Crystal, Space group, System, Method, Calculated smallest direct gap [eV], experiment
monoclinic Lu2O3, C2/m, "(100) surface, 11.2 Å film", r2SCAN, 3.800, bulk Lu2O3 (Ia-3): band gap = 5.5 eV (optical edge)
Bi2OSF2(110), "Pmc21, no. 26", 3.4 Å thick film, HISS+SOC, 2.808, -